- fcc Ir (Fm-3m), -1.6% biaxial strain in the (111) plane: vdW-DF2 average DOS within approximately ±0.2 eV of the Fermi level 1.112 states/eV per atom, mean magnitude of the group velocity on the Fermi surface 6.766 10⁵ m/s, unscreened plasma energy averaged over polarisation directions 9.805 eV, intraband plasma energy for polarisation parallel to the basal plane 9.816 eV, Drude plasma energy ħω_p along the c axis 9.784 eV, direction-averaged resistivity scaling figure of merit (ρ0λ) 3.867 10⁻¹⁶ Ω m² [lab value: Ir (Fm-3m): product of resistivity and mean free path 3.8 10⁻¹⁶ Ω m² (film, 295 K, by Fuchs' model, Fuchs-Sondheimer fit of resistivity against thickness)]
- PbInN (P4/nmm): optB86b-vdW average DOS within approximately ±0.2 eV of the Fermi level 0.371 states/eV per atom
- WBaF6 (Fm-3m), +2% axial strain along [001] at fixed cross-section: vdW-DF3-opt1 (remark: doubtful: the average over energy may be far from the value at the Fermi level itself, and can even change the other way) average DOS within approximately ±0.2 eV of the Fermi level 1.946 states/eV per atom
- YRhAu2 (P4/mmm): HSE06 average DOS within approximately ±0.2 eV of the Fermi level 0.112 states/eV per atom
- MoRu7 (P-6m2): WC average DOS within approximately ±0.2 eV of the Fermi level 0.881 states/eV per atom
- RuW2Ta3 (P4/mmm): r2SCAN+rVV10 average DOS within approximately ±0.2 eV of the Fermi level 0.483 states/eV per atom
- AlWMo (Fmm2): r2SCAN average DOS within approximately ±0.2 eV of the Fermi level 0.721 states/eV per atom
- GaAuY (P63mc), fixed YAuSi cell: r2SCAN average DOS within approximately ±0.2 eV of the Fermi level 0.551 states/eV per atom
- Ag2MgGeTe4 (I-42m), on the lattice of K2MgGeTe4: SCAN average DOS within approximately ±0.2 eV of the Fermi level 0.057 states/eV per atom
- Au2SrAs2 (I4/mmm), fixed SrPd2As2 cell: LDA average DOS within approximately ±0.2 eV of the Fermi level 0.378 states/eV per atom
- Mo2GaC MAX phase (P63/mmc), +2% biaxial strain in the (0001) plane: LDA (VWN) average DOS within approximately ±0.2 eV of the Fermi level 0.584 states/eV per atom
- InNi6Ti (P4/mmm), fixed VNi6In cell: SCAN average DOS within approximately ±0.2 eV of the Fermi level 0.797 states/eV per atom
- Zr2P2O (C2/m): PBEsol average DOS within approximately ±0.2 eV of the Fermi level 0.177 states/eV per atom
- AlTiAu2 (P4/mmm): r2SCAN+D3(BJ) average DOS within approximately ±0.2 eV of the Fermi level 0.464 states/eV per atom, spin polarisation of the electronic states near the Fermi level 17.30 %, largest on-site spin moment 0.938 Bohr magnetons
- In2MgP2 (R-3m): PBEsol average DOS within approximately ±0.2 eV of the Fermi level 0.077 states/eV per atom, Hill shear modulus 32.05 GPa, polycrystalline Young's modulus (Hill) 81.97 GPa, second-order elastic constant C11 109.8 GPa, second-order elastic constant C12 36.81 GPa, second-order elastic constant C13 34.49 GPa
- Zn2Mg2Ba (Cmmm): PBEsol (remark: doubtful) average DOS within approximately ±0.2 eV of the Fermi level 0.589 states/eV per atom
- AgCuTi4 (P4/mmm), fixed Ti4AuAg cell: HSE06 average DOS within approximately ±0.2 eV of the Fermi level 0.406 states/eV per atom
- Sr2Y (R-3m), on the lattice of Sr2Ca: AM05 average DOS within approximately ±0.2 eV of the Fermi level 2.378 states/eV per atom, mean magnitude of the group velocity on the Fermi surface 1.441 10⁵ m/s
- AuSb (Cmcm): LDA average DOS within approximately ±0.2 eV of the Fermi level 0.387 states/eV per atom, mean magnitude of the group velocity on the Fermi surface 7.957 10⁵ m/s
- AgPtW (P4/nmm): r2SCAN average DOS within approximately ±0.2 eV of the Fermi level 0.407 states/eV per atom
- Ni5V (P-62m): PBEsol+SOC average DOS within approximately ±0.2 eV of the Fermi level 1.072 states/eV per atom
- Zn2LaCaAs2 (P-3m1): MGGAC (remark: doubtful: the average over energy may be far from the value at the Fermi level itself, and can even change the other way) average DOS within approximately ±0.2 eV of the Fermi level 0.470 states/eV per atom
- CaPd2Ag4 (I4/mmm): WC average DOS within approximately ±0.2 eV of the Fermi level 0.328 states/eV per atom
- MoHf3N (Pm-3m): HSE06 average DOS within approximately ±0.2 eV of the Fermi level 0.379 states/eV per atom